Relaxed structures from a DFT study of Pd on Mo's site in MoSe2 (P63/mmc)

They can include metastable forms and reference structures, such as a clean host or a free molecule. Learned potentials proposed many of the starting structures, and made any amorphous part.

A periodic cell (Mo17PdSe36, charge -2), relaxed in r2SCAN+rVV10 with forces of up to 0.15 eV/Å left:
54
Lattice="9.916 0 0 4.958 8.5875 0 0 0 13.0926" pbc="T T T"
Se 9.889 3.929 1.465
Se 4.972 0.931 1.552
Se 3.324 3.837 1.591
Se 6.568 3.85 1.573
Se 8.277 6.721 1.556
Se 11.572 6.71 1.554
Se 4.972 6.764 1.65
Se 1.71 1.01 1.698
Se 8.237 1.044 1.708
Mo 8.216 4.815 3.182
Mo 11.581 4.816 3.191
Mo 9.929 7.612 3.249
Mo 3.433 1.943 3.28
Mo 6.478 1.972 3.279
Mo 4.95 4.813 3.251
Mo 6.733 7.637 3.297
Mo 13.123 7.628 3.289
Pd 9.924 1.281 3.449
Se 9.902 3.646 4.7
Se 3.293 3.863 4.894
Se 6.609 3.883 4.902
Se 8.325 6.616 4.929
Se 11.527 6.615 4.931
Se 4.973 6.72 4.912
Se 1.85 0.897 5.003
Se 4.966 0.912 4.99
Se 8.09 0.931 4.985
Se 3.31 1.923 8.167
Se 6.608 1.923 8.167
Se 9.916 1.925 8.157
Se 4.956 4.787 8.157
Se 8.264 4.779 8.161
Se 11.562 4.779 8.161
Se 6.611 7.64 8.162
Se 9.917 7.644 8.165
Se 13.218 7.643 8.16
Mo 1.657 0.97 9.819
Mo 4.964 0.968 9.828
Mo 8.27 0.971 9.819
Mo 3.309 3.837 9.824
Mo 6.612 3.837 9.823
Mo 9.918 3.836 9.829
Mo 4.96 6.695 9.823
Mo 8.267 6.689 9.825
Mo 11.572 6.688 9.826
Se 3.303 1.919 11.484
Se 6.616 1.92 11.484
Se 9.916 1.919 11.483
Se 4.956 4.789 11.489
Se 8.262 4.779 11.496
Se 11.564 4.779 11.496
Se 6.609 7.646 11.482
Se 9.917 7.638 11.486
Se 13.221 7.647 11.484

A periodic cell (Mo17PdSe36, charge -2, atomic moments summing to 1.8 μB), relaxed in r2SCAN+rVV10:
54
Lattice="9.916 0 0 4.958 8.5875 0 0 0 13.0926" pbc="T T T"
Se 4.99 0.928 1.516
Se 9.892 3.979 1.467
Se 3.263 3.795 1.629
Se 6.579 3.836 1.595
Se 4.962 6.722 1.649
Se 8.274 6.739 1.567
Se 11.582 6.753 1.556
Se 1.723 0.974 1.685
Se 8.251 1.046 1.701
Mo 8.232 4.842 3.191
Mo 11.522 4.888 3.209
Mo 3.46 1.837 3.286
Mo 6.471 1.928 3.285
Mo 4.938 4.782 3.259
Mo 6.708 7.601 3.303
Mo 13.156 7.633 3.293
Mo 9.937 7.654 3.258
Pd 9.946 1.323 3.429
Se 9.91 3.744 4.75
Se 3.24 3.82 4.871
Se 6.618 3.861 4.891
Se 8.325 6.636 4.939
Se 4.955 6.683 4.921
Se 1.837 0.881 5.007
Se 4.987 0.909 5.036
Se 8.132 0.951 4.985
Se 11.544 6.671 4.951
Se 3.309 1.923 8.16
Se 6.609 1.923 8.161
Se 9.917 1.925 8.153
Se 4.955 4.783 8.152
Se 8.267 4.777 8.153
Se 11.561 4.779 8.152
Se 6.609 7.638 8.159
Se 9.916 7.642 8.161
Se 13.22 7.645 8.155
Mo 1.656 0.968 9.813
Mo 4.961 0.968 9.82
Mo 8.269 0.971 9.815
Mo 3.307 3.833 9.816
Mo 6.611 3.835 9.817
Mo 9.916 3.835 9.823
Mo 4.957 6.691 9.817
Mo 8.265 6.686 9.819
Mo 11.572 6.69 9.818
Se 3.303 1.92 11.477
Se 6.614 1.92 11.478
Se 9.918 1.919 11.479
Se 4.954 4.784 11.482
Se 8.261 4.78 11.485
Se 11.568 4.781 11.484
Se 6.607 7.644 11.476
Se 9.917 7.64 11.477
Se 13.222 7.648 11.477

A periodic cell (Mo17PdSe36), relaxed in r2SCAN+rVV10 with forces of up to 0.14 eV/Å left:
54
Lattice="9.916 0 0 4.958 8.5875 0 0 0 13.0926" pbc="T T T"
Se 1.895 0.802 1.445
Se 5.003 0.931 1.579
Se 8.181 0.978 1.568
Se 3.224 3.822 1.648
Se 6.564 3.873 1.621
Se 8.333 6.6 1.587
Se 11.557 6.642 1.615
Se 4.948 6.683 1.604
Se 9.858 3.714 1.801
Pd 10.085 1.392 3.049
Mo 3.33 1.863 3.243
Mo 6.715 7.599 3.211
Mo 13.184 7.661 3.242
Mo 6.534 1.999 3.263
Mo 4.908 4.784 3.276
Mo 11.493 4.803 3.349
Mo 9.935 7.614 3.274
Mo 8.163 4.809 3.352
Se 8.349 1.111 4.789
Se 1.748 0.886 4.883
Se 4.977 0.939 4.932
Se 3.26 3.789 4.929
Se 4.963 6.738 4.879
Se 6.524 3.852 4.977
Se 8.27 6.723 4.973
Se 11.595 6.737 4.95
Se 9.849 4.007 5.076
Se 3.302 1.915 8.144
Se 6.609 1.917 8.144
Se 9.916 1.915 8.145
Se 4.949 4.784 8.141
Se 8.257 4.779 8.139
Se 11.563 4.781 8.135
Se 6.605 7.642 8.147
Se 9.916 7.642 8.142
Se 13.218 7.645 8.143
Mo 1.655 0.966 9.806
Mo 4.962 0.966 9.801
Mo 8.267 0.968 9.803
Mo 3.303 3.831 9.798
Mo 6.609 3.833 9.799
Mo 9.917 3.831 9.796
Mo 4.957 6.694 9.802
Mo 8.266 6.689 9.798
Mo 11.571 6.69 9.8
Se 3.307 1.92 11.457
Se 6.607 1.92 11.457
Se 9.914 1.919 11.46
Se 4.949 4.78 11.457
Se 8.261 4.776 11.456
Se 11.561 4.777 11.458
Se 6.609 7.635 11.457
Se 9.914 7.638 11.456
Se 13.215 7.642 11.46

A periodic cell (Mo17PdSe36, atomic moments summing to 1.7 μB), relaxed in r2SCAN+rVV10 with forces of up to 0.14 eV/Å left:
54
Lattice="9.916 0 0 4.958 8.5875 0 0 0 13.0926" pbc="T T T"
Se 1.832 0.861 1.505
Se 8.108 0.909 1.512
Se 4.965 0.918 1.559
Se 3.272 3.843 1.64
Se 6.627 3.86 1.634
Se 8.321 6.624 1.587
Se 11.528 6.622 1.603
Se 4.963 6.682 1.596
Se 9.895 3.706 1.797
Pd 9.929 1.383 3.038
Mo 3.376 1.908 3.244
Mo 6.524 1.935 3.245
Mo 6.69 7.611 3.22
Mo 13.161 7.63 3.229
Mo 4.947 4.787 3.272
Mo 9.921 7.621 3.277
Mo 8.231 4.835 3.356
Mo 11.561 4.815 3.352
Se 1.684 0.972 4.839
Se 8.27 1.03 4.819
Se 4.962 0.935 4.947
Se 3.313 3.813 4.941
Se 4.964 6.733 4.882
Se 6.584 3.826 4.95
Se 8.263 6.745 4.977
Se 11.585 6.736 4.963
Se 9.889 4.01 5.077
Se 3.304 1.916 8.146
Se 6.611 1.916 8.146
Se 9.916 1.915 8.146
Se 4.957 4.784 8.143
Se 8.261 4.779 8.14
Se 11.566 4.779 8.138
Se 6.608 7.644 8.148
Se 9.916 7.643 8.145
Se 13.222 7.644 8.145
Mo 1.657 0.968 9.807
Mo 4.963 0.967 9.802
Mo 8.269 0.968 9.806
Mo 3.309 3.832 9.8
Mo 6.614 3.832 9.801
Mo 9.92 3.831 9.798
Mo 4.962 6.693 9.804
Mo 8.268 6.689 9.8
Mo 11.574 6.69 9.8
Se 3.308 1.921 11.458
Se 6.608 1.919 11.46
Se 9.916 1.92 11.463
Se 4.956 4.779 11.46
Se 8.265 4.776 11.459
Se 11.565 4.777 11.459
Se 6.613 7.638 11.46
Se 9.916 7.638 11.457
Se 13.218 7.64 11.461

A periodic cell (Mo17PdSe36, atomic moments summing to 3.4 μB), relaxed in r2SCAN+rVV10 with forces of up to 0.10 eV/Å left:
54
Lattice="9.916 0 0 4.958 8.5875 0 0 0 13.0926" pbc="T T T"
Se 1.729 0.924 1.604
Se 4.963 0.927 1.562
Se 8.203 0.956 1.611
Se 3.291 3.818 1.615
Se 6.614 3.828 1.613
Se 9.903 3.857 1.644
Se 4.96 6.684 1.61
Se 8.284 6.704 1.561
Se 11.559 6.704 1.568
Pd 9.917 1.58 3.269
Mo 3.37 1.886 3.262
Mo 6.533 1.906 3.264
Mo 4.951 4.775 3.262
Mo 11.575 4.85 3.259
Mo 8.238 4.862 3.259
Mo 6.657 7.586 3.264
Mo 9.916 7.633 3.261
Mo 13.187 7.601 3.263
Se 1.735 0.92 4.926
Se 8.197 0.952 4.918
Se 3.289 3.818 4.908
Se 6.617 3.829 4.91
Se 9.904 3.844 4.863
Se 4.961 6.681 4.917
Se 4.96 0.925 4.963
Se 8.287 6.698 4.962
Se 11.557 6.699 4.954
Se 3.305 1.914 8.145
Se 6.61 1.914 8.145
Se 9.916 1.914 8.144
Se 4.957 4.776 8.143
Se 8.264 4.774 8.143
Se 11.566 4.775 8.142
Se 6.609 7.637 8.145
Se 9.916 7.638 8.146
Se 13.221 7.639 8.143
Mo 1.657 0.964 9.801
Mo 4.963 0.964 9.802
Mo 8.269 0.964 9.801
Mo 3.309 3.828 9.802
Mo 6.615 3.827 9.802
Mo 9.92 3.827 9.802
Mo 4.962 6.688 9.802
Mo 8.268 6.686 9.801
Mo 11.574 6.687 9.801
Se 3.304 1.914 11.459
Se 6.612 1.913 11.459
Se 9.916 1.913 11.459
Se 4.957 4.776 11.46
Se 8.264 4.774 11.461
Se 11.566 4.775 11.461
Se 6.61 7.638 11.458
Se 9.916 7.637 11.458
Se 13.22 7.639 11.459

A periodic cell (Mo17PdSe36, charge +2), relaxed in r2SCAN+rVV10:
54
Lattice="9.916 0 0 4.958 8.5875 0 0 0 13.0926" pbc="T T T"
Se 8.307 6.71 1.506
Se 1.716 0.867 1.645
Se 4.975 0.943 1.585
Se 3.285 3.806 1.627
Se 6.606 3.821 1.601
Se 9.872 3.924 1.636
Se 4.959 6.667 1.6
Se 11.564 6.702 1.583
Se 8.349 0.999 1.716
Mo 3.351 1.868 3.274
Mo 6.556 1.938 3.272
Pd 10.114 2.034 3.273
Mo 4.963 4.771 3.272
Mo 11.555 4.833 3.27
Mo 8.159 4.924 3.271
Mo 6.686 7.463 3.273
Mo 9.913 7.635 3.272
Mo 13.224 7.561 3.272
Se 8.35 0.998 4.829
Se 1.713 0.868 4.903
Se 3.285 3.807 4.918
Se 6.608 3.819 4.943
Se 9.873 3.928 4.904
Se 4.959 6.665 4.945
Se 4.976 0.943 4.961
Se 8.309 6.707 5.038
Se 11.564 6.7 4.96
Se 3.312 1.911 8.162
Se 6.623 1.912 8.161
Se 9.926 1.913 8.162
Se 4.963 4.773 8.164
Se 8.27 4.774 8.165
Se 11.578 4.776 8.161
Se 6.618 7.639 8.167
Se 9.929 7.642 8.168
Se 13.23 7.641 8.161
Mo 1.664 0.965 9.821
Mo 4.973 0.966 9.818
Mo 8.278 0.964 9.819
Mo 3.316 3.824 9.819
Mo 6.622 3.823 9.82
Mo 9.93 3.824 9.817
Mo 4.968 6.688 9.818
Mo 8.276 6.689 9.819
Mo 11.585 6.689 9.82
Se 3.315 1.913 11.477
Se 6.622 1.911 11.477
Se 9.925 1.914 11.476
Se 4.963 4.773 11.474
Se 8.272 4.774 11.471
Se 11.575 4.775 11.476
Se 6.617 7.637 11.473
Se 9.93 7.64 11.47
Se 13.231 7.641 11.478

A periodic cell (Mo17PdSe36, charge -4), relaxed in r2SCAN+rVV10 with forces of up to 0.11 eV/Å left:
54
Lattice="9.916 0 0 4.958 8.5875 0 0 0 13.0926" pbc="T T T"
Se 11.568 6.708 1.516
Se 8.203 0.824 1.571
Se 4.956 0.911 1.565
Se 6.638 3.807 1.623
Se 9.966 3.998 1.561
Se 5.029 6.651 1.649
Se 8.282 6.746 1.597
Se 3.299 3.756 1.672
Se 1.594 0.993 1.8
Pd 9.365 2.242 3.149
Mo 8.296 4.88 3.247
Mo 3.432 1.808 3.323
Mo 6.546 1.833 3.256
Mo 4.984 4.733 3.284
Mo 11.62 4.926 3.27
Mo 13.197 7.479 3.264
Mo 6.687 7.572 3.337
Mo 9.964 7.627 3.285
Se 8.32 0.879 4.857
Se 3.295 3.786 4.915
Se 6.67 3.794 4.894
Se 9.987 3.87 4.868
Se 4.991 6.63 4.948
Se 1.763 0.877 5.021
Se 5.03 0.907 5.011
Se 8.328 6.669 4.982
Se 11.587 6.716 5.029
Se 3.31 1.897 8.148
Se 6.619 7.622 8.138
Se 6.629 1.895 8.16
Se 9.935 1.91 8.168
Se 4.967 4.767 8.151
Se 8.262 4.765 8.165
Se 11.587 4.763 8.158
Se 9.928 7.633 8.159
Se 13.227 7.623 8.152
Mo 1.679 0.925 9.819
Mo 8.286 0.942 9.825
Mo 4.969 0.961 9.824
Mo 3.323 3.81 9.826
Mo 6.614 3.809 9.825
Mo 9.932 3.837 9.832
Mo 4.972 6.683 9.826
Mo 8.261 6.682 9.824
Mo 11.584 6.665 9.825
Se 3.308 1.895 11.5
Se 6.628 1.895 11.496
Se 9.938 1.904 11.483
Se 4.968 4.769 11.499
Se 8.254 4.771 11.488
Se 11.591 4.765 11.494
Se 6.62 7.631 11.508
Se 9.925 7.634 11.49
Se 13.225 7.629 11.493

A periodic cell (Mo17PdSe36, charge -3, atomic moments summing to 0.9 μB), relaxed in r2SCAN+rVV10 with forces of up to 0.19 eV/Å left:
54
Lattice="9.916 0 0 4.958 8.5875 0 0 0 13.0926" pbc="T T T"
Se 4.981 0.933 1.529
Se 9.899 3.95 1.479
Se 11.569 6.736 1.546
Se 3.301 3.821 1.606
Se 6.578 3.846 1.585
Se 8.277 6.731 1.558
Se 1.713 0.997 1.699
Se 8.235 1.038 1.71
Se 4.968 6.744 1.653
Mo 8.237 4.836 3.189
Mo 11.56 4.863 3.2
Mo 3.451 1.902 3.28
Mo 6.467 1.951 3.283
Mo 4.946 4.801 3.254
Mo 6.727 7.609 3.301
Mo 9.928 7.638 3.254
Mo 13.125 7.613 3.294
Pd 9.923 1.264 3.444
Se 9.912 3.684 4.706
Se 3.271 3.847 4.883
Se 6.619 3.877 4.896
Se 8.33 6.627 4.939
Se 4.965 6.699 4.919
Se 1.849 0.891 5.001
Se 4.97 0.915 5.017
Se 8.092 0.931 4.991
Se 11.526 6.644 4.951
Se 4.957 4.784 8.147
Se 8.265 4.779 8.15
Se 3.311 1.927 8.159
Se 6.607 1.921 8.159
Se 9.919 1.929 8.154
Se 11.561 4.781 8.152
Se 6.608 7.634 8.159
Se 9.918 7.642 8.157
Se 13.219 7.648 8.154
Mo 1.663 0.968 9.813
Mo 4.96 0.969 9.823
Mo 8.269 0.979 9.816
Mo 3.31 3.839 9.82
Mo 6.612 3.834 9.82
Mo 9.914 3.843 9.826
Mo 4.958 6.687 9.819
Mo 8.266 6.684 9.822
Mo 11.573 6.688 9.822
Se 3.306 1.924 11.483
Se 6.61 1.92 11.486
Se 9.921 1.922 11.48
Se 4.957 4.783 11.493
Se 8.26 4.78 11.497
Se 11.564 4.782 11.494
Se 6.606 7.643 11.478
Se 9.919 7.64 11.486
Se 13.221 7.651 11.48

A periodic cell (Mo17PdSe36, charge -1, atomic moments summing to 0.9 μB), relaxed in r2SCAN+rVV10 with forces of up to 0.18 eV/Å left:
54
Lattice="9.916 0 0 4.958 8.5875 0 0 0 13.0926" pbc="T T T"
Se 1.873 0.853 1.491
Se 4.985 0.913 1.54
Se 8.115 0.949 1.548
Se 3.261 3.838 1.64
Se 6.593 3.876 1.625
Se 8.329 6.607 1.596
Se 11.537 6.629 1.602
Se 4.958 6.704 1.612
Se 9.889 3.67 1.818
Pd 9.973 1.325 3.057
Mo 3.413 1.899 3.244
Mo 6.72 7.619 3.22
Mo 13.145 7.643 3.237
Mo 6.487 1.974 3.253
Mo 4.933 4.797 3.273
Mo 11.544 4.816 3.339
Mo 9.932 7.619 3.277
Mo 8.193 4.808 3.352
Se 1.724 0.964 4.844
Se 8.278 1.076 4.799
Se 3.295 3.809 4.928
Se 4.965 6.752 4.875
Se 4.973 0.925 4.972
Se 6.548 3.851 4.962
Se 8.271 6.723 4.968
Se 11.579 6.72 4.963
Se 9.872 3.963 5.071
Se 3.304 1.918 8.144
Se 6.61 1.92 8.144
Se 9.916 1.917 8.142
Se 4.953 4.788 8.139
Se 8.262 4.779 8.134
Se 11.565 4.779 8.132
Se 6.607 7.644 8.145
Se 9.917 7.643 8.141
Se 13.221 7.646 8.142
Mo 1.657 0.968 9.805
Mo 4.963 0.967 9.802
Mo 8.268 0.97 9.804
Mo 3.307 3.834 9.8
Mo 6.612 3.835 9.8
Mo 9.919 3.832 9.796
Mo 4.96 6.695 9.803
Mo 8.267 6.688 9.798
Mo 11.573 6.689 9.799
Se 3.307 1.921 11.46
Se 6.609 1.922 11.459
Se 9.916 1.92 11.463
Se 4.953 4.782 11.461
Se 8.265 4.776 11.459
Se 11.563 4.777 11.46
Se 6.612 7.638 11.46
Se 9.916 7.636 11.457
Se 13.216 7.643 11.461

A periodic cell (Mo17PdSe36, charge -1, atomic moments summing to 2.6 μB), relaxed in r2SCAN+rVV10 with forces of up to 0.15 eV/Å left:
54
Lattice="9.916 0 0 4.958 8.5875 0 0 0 13.0926" pbc="T T T"
Se 9.906 4.021 1.456
Se 4.971 0.938 1.56
Se 3.29 3.804 1.606
Se 6.612 3.822 1.604
Se 4.961 6.707 1.642
Se 8.267 6.749 1.557
Se 11.583 6.763 1.556
Se 1.689 0.966 1.684
Se 8.26 1.022 1.688
Mo 8.264 4.868 3.198
Mo 11.542 4.87 3.187
Mo 3.391 1.87 3.282
Mo 6.523 1.907 3.283
Mo 4.948 4.777 3.259
Mo 6.678 7.592 3.303
Mo 9.923 7.646 3.254
Mo 13.169 7.615 3.298
Pd 9.924 1.361 3.453
Se 9.904 3.757 4.741
Se 3.251 3.831 4.875
Se 6.643 3.851 4.886
Se 4.957 6.665 4.932
Se 8.316 6.658 4.947
Se 11.534 6.659 4.941
Se 1.82 0.875 5.013
Se 4.97 0.921 4.989
Se 8.123 0.917 5.009
Se 3.307 1.921 8.161
Se 6.609 1.92 8.162
Se 9.916 1.923 8.157
Se 4.956 4.781 8.157
Se 8.266 4.778 8.157
Se 11.563 4.779 8.158
Se 6.61 7.638 8.161
Se 9.915 7.641 8.162
Se 13.22 7.642 8.158
Mo 1.656 0.969 9.815
Mo 4.962 0.968 9.819
Mo 8.27 0.97 9.815
Mo 3.309 3.833 9.819
Mo 6.614 3.834 9.818
Mo 9.919 3.834 9.823
Mo 4.96 6.691 9.818
Mo 8.267 6.689 9.82
Mo 11.573 6.691 9.82
Se 3.303 1.918 11.477
Se 6.613 1.918 11.478
Se 9.916 1.918 11.477
Se 4.956 4.782 11.481
Se 8.261 4.779 11.483
Se 11.567 4.781 11.485
Se 6.607 7.644 11.475
Se 9.916 7.642 11.478
Se 13.222 7.645 11.476

A periodic cell (Mo17PdSe36, charge +1, atomic moments summing to 0.9 μB), relaxed in r2SCAN+rVV10:
54
Lattice="9.916 0 0 4.958 8.5875 0 0 0 13.0926" pbc="T T T"
Se 1.851 0.815 1.462
Se 8.181 0.953 1.538
Se 4.987 0.93 1.58
Se 3.235 3.819 1.644
Se 6.594 3.857 1.631
Se 8.323 6.616 1.585
Se 11.553 6.641 1.615
Se 4.95 6.668 1.592
Se 9.871 3.749 1.759
Pd 10.037 1.45 3.045
Mo 3.316 1.861 3.243
Mo 6.688 7.602 3.215
Mo 13.194 7.654 3.236
Mo 6.555 1.955 3.255
Mo 4.923 4.774 3.274
Mo 11.506 4.8 3.345
Mo 9.933 7.621 3.275
Mo 8.208 4.83 3.358
Se 8.33 1.074 4.818
Se 1.709 0.915 4.876
Se 4.97 0.943 4.927
Se 3.266 3.795 4.933
Se 4.959 6.719 4.889
Se 11.599 6.737 4.947
Se 6.557 3.834 4.963
Se 8.263 6.738 4.977
Se 9.862 4.032 5.09
Se 3.303 1.913 8.145
Se 6.61 1.915 8.145
Se 9.916 1.914 8.147
Se 4.952 4.782 8.145
Se 8.257 4.778 8.147
Se 11.566 4.78 8.143
Se 6.607 7.641 8.149
Se 9.916 7.641 8.146
Se 13.22 7.645 8.144
Mo 1.655 0.965 9.806
Mo 4.961 0.965 9.8
Mo 8.267 0.967 9.804
Mo 3.305 3.829 9.8
Mo 6.609 3.829 9.801
Mo 9.917 3.829 9.798
Mo 4.957 6.692 9.803
Mo 8.265 6.688 9.8
Mo 11.572 6.69 9.801
Se 3.308 1.918 11.456
Se 6.607 1.918 11.456
Se 9.916 1.918 11.462
Se 4.952 4.778 11.458
Se 8.262 4.775 11.457
Se 11.563 4.777 11.459
Se 6.61 7.634 11.456
Se 9.915 7.638 11.456
Se 13.217 7.641 11.46

A periodic cell (Mo17PdSe36, charge +1, atomic moments summing to 2.5 μB), relaxed in r2SCAN+rVV10 with forces of up to 0.18 eV/Å left:
54
Lattice="9.916 0 0 4.958 8.5875 0 0 0 13.0926" pbc="T T T"
Se 1.764 0.918 1.591
Se 4.96 0.922 1.572
Se 8.169 0.947 1.589
Se 3.306 3.834 1.611
Se 6.599 3.843 1.605
Se 4.969 6.714 1.61
Se 8.294 6.676 1.561
Se 11.55 6.665 1.585
Se 9.894 3.779 1.696
Pd 9.916 1.53 3.22
Mo 3.373 1.919 3.264
Mo 6.53 1.933 3.263
Mo 4.951 4.796 3.265
Mo 8.21 4.839 3.279
Mo 11.59 4.808 3.279
Mo 6.685 7.616 3.257
Mo 9.914 7.613 3.267
Mo 13.174 7.632 3.258
Se 1.741 0.935 4.915
Se 8.196 0.969 4.906
Se 3.314 3.833 4.928
Se 6.592 3.837 4.932
Se 9.893 3.841 4.896
Se 4.968 6.721 4.909
Se 11.561 6.684 4.949
Se 4.96 0.924 4.956
Se 8.285 6.693 4.974
Se 3.305 1.914 8.144
Se 6.61 1.914 8.144
Se 9.916 1.913 8.143
Se 4.957 4.779 8.144
Se 8.264 4.774 8.141
Se 11.566 4.775 8.14
Se 6.61 7.639 8.144
Se 9.917 7.64 8.144
Se 13.22 7.64 8.142
Mo 1.657 0.965 9.8
Mo 4.963 0.965 9.799
Mo 8.269 0.965 9.8
Mo 3.309 3.829 9.799
Mo 6.615 3.829 9.799
Mo 9.921 3.826 9.798
Mo 4.962 6.693 9.8
Mo 8.269 6.687 9.798
Mo 11.573 6.688 9.798
Se 3.305 1.915 11.455
Se 6.61 1.915 11.456
Se 9.916 1.914 11.456
Se 4.956 4.779 11.455
Se 8.265 4.775 11.456
Se 11.565 4.775 11.456
Se 6.612 7.638 11.455
Se 9.916 7.637 11.454
Se 13.218 7.639 11.457

A periodic cell (Mo17PdSe36, charge +1, atomic moments summing to 0.7 μB), relaxed in r2SCAN+rVV10 with forces of up to 0.11 eV/Å left:
54
Lattice="9.916 0 0 4.958 8.5875 0 0 0 13.0926" pbc="T T T"
Se 8.272 6.677 1.541
Se 1.774 0.863 1.574
Se 4.962 0.923 1.571
Se 3.236 3.8 1.604
Se 6.504 3.855 1.566
Se 9.824 3.889 1.581
Se 4.942 6.719 1.618
Se 11.561 6.699 1.57
Se 8.265 1.069 1.678
Mo 8.107 4.817 3.231
Mo 11.501 4.806 3.23
Mo 9.912 7.603 3.25
Pd 10.093 1.537 3.333
Mo 3.315 1.856 3.261
Mo 6.493 1.99 3.258
Mo 4.888 4.783 3.255
Mo 6.686 7.587 3.272
Mo 13.174 7.648 3.257
Se 9.833 3.76 4.782
Se 4.965 0.918 4.945
Se 8.22 1.017 4.877
Se 3.22 3.808 4.895
Se 6.52 3.86 4.932
Se 4.934 6.703 4.908
Se 11.552 6.672 4.921
Se 1.826 0.827 5.003
Se 8.294 6.64 4.96
Se 3.302 1.912 8.154
Se 6.605 1.914 8.154
Se 9.912 1.909 8.151
Se 4.947 4.776 8.154
Se 8.258 4.77 8.152
Se 11.559 4.773 8.15
Se 6.605 7.63 8.155
Se 9.913 7.635 8.154
Se 13.213 7.637 8.151
Mo 1.652 0.96 9.808
Mo 4.959 0.962 9.809
Mo 8.264 0.962 9.808
Mo 3.301 3.825 9.809
Mo 6.608 3.827 9.809
Mo 9.915 3.822 9.809
Mo 4.953 6.689 9.809
Mo 8.264 6.683 9.809
Mo 11.569 6.684 9.81
Se 3.3 1.91 11.465
Se 6.606 1.912 11.465
Se 9.912 1.909 11.464
Se 4.946 4.776 11.465
Se 8.258 4.77 11.465
Se 11.558 4.771 11.468
Se 6.604 7.633 11.463
Se 9.913 7.635 11.464
Se 13.213 7.639 11.467

A periodic cell (Mo17PdSe36, charge +1, atomic moments summing to 0.7 μB), relaxed in r2SCAN+rVV10 with forces of up to 0.15 eV/Å left:
54
Lattice="9.916 0 0 4.958 8.5875 0 0 0 13.0926" pbc="T T T"
Se 8.303 6.704 1.521
Se 1.747 0.853 1.605
Se 4.992 0.951 1.599
Se 3.295 3.813 1.625
Se 6.607 3.813 1.61
Se 9.877 3.959 1.601
Se 4.953 6.67 1.606
Se 11.576 6.711 1.596
Se 8.374 1.012 1.775
Pd 10.277 2.121 3.204
Mo 3.343 1.867 3.264
Mo 6.565 1.933 3.293
Mo 4.96 4.768 3.276
Mo 11.55 4.827 3.263
Mo 8.163 4.908 3.275
Mo 6.674 7.474 3.272
Mo 9.911 7.633 3.274
Mo 13.223 7.569 3.289
Se 1.688 0.868 4.887
Se 8.259 0.944 4.932
Se 3.283 3.805 4.912
Se 6.606 3.824 4.949
Se 9.863 3.907 4.893
Se 4.961 6.663 4.949
Se 4.964 0.945 4.956
Se 8.301 6.706 5.019
Se 11.561 6.69 4.956
Se 3.309 1.91 8.16
Se 6.618 1.91 8.159
Se 9.923 1.911 8.161
Se 4.96 4.771 8.162
Se 8.267 4.773 8.161
Se 11.574 4.774 8.159
Se 6.615 7.637 8.163
Se 9.924 7.64 8.163
Se 13.226 7.639 8.159
Mo 1.663 0.963 9.82
Mo 4.97 0.964 9.816
Mo 8.276 0.963 9.817
Mo 3.314 3.822 9.818
Mo 6.62 3.822 9.818
Mo 9.927 3.825 9.816
Mo 4.966 6.687 9.816
Mo 8.274 6.687 9.817
Mo 11.582 6.687 9.817
Se 3.312 1.911 11.476
Se 6.618 1.909 11.475
Se 9.921 1.912 11.474
Se 4.96 4.772 11.473
Se 8.268 4.773 11.47
Se 11.574 4.774 11.475
Se 6.614 7.634 11.472
Se 9.925 7.638 11.471
Se 13.227 7.638 11.476

A periodic cell (Mo17PdSe36), relaxed in r2SCAN+rVV10 with forces of up to 0.10 eV/Å left:
54
Lattice="9.916 0 0 4.958 8.5875 0 0 0 13.0926" pbc="T T T"
Se 9.909 4.054 1.496
Se 8.197 0.846 1.569
Se 4.899 0.949 1.628
Se 6.601 3.795 1.62
Se 4.977 6.626 1.644
Se 11.536 6.715 1.556
Se 8.219 6.756 1.61
Se 3.262 3.755 1.654
Se 1.522 0.967 1.819
Pd 9.495 2.232 3.079
Mo 8.281 4.852 3.23
Mo 3.291 1.835 3.343
Mo 6.589 1.842 3.256
Mo 4.941 4.724 3.29
Mo 11.572 4.861 3.261
Mo 13.202 7.49 3.268
Mo 9.909 7.64 3.289
Mo 6.596 7.534 3.377
Se 8.368 0.907 4.825
Se 3.256 3.786 4.938
Se 6.65 3.778 4.896
Se 9.929 3.89 4.872
Se 4.983 0.94 4.96
Se 4.936 6.596 4.979
Se 8.301 6.64 4.982
Se 11.543 6.704 4.988
Se 1.78 0.79 5.108
Se 3.302 1.911 8.164
Se 6.61 1.906 8.163
Se 9.912 1.911 8.165
Se 4.956 4.765 8.165
Se 8.259 4.769 8.167
Se 11.564 4.771 8.165
Se 6.604 7.63 8.165
Se 9.911 7.639 8.167
Se 13.22 7.637 8.165
Mo 1.652 0.958 9.819
Mo 4.957 0.962 9.822
Mo 8.266 0.96 9.826
Mo 3.306 3.819 9.824
Mo 6.611 3.817 9.822
Mo 9.915 3.821 9.826
Mo 4.96 6.679 9.823
Mo 8.26 6.684 9.822
Mo 11.569 6.686 9.82
Se 3.297 1.906 11.483
Se 6.607 1.907 11.482
Se 9.916 1.909 11.484
Se 4.955 4.767 11.482
Se 8.254 4.774 11.478
Se 11.57 4.775 11.475
Se 6.605 7.637 11.481
Se 9.912 7.636 11.477
Se 13.221 7.63 11.477
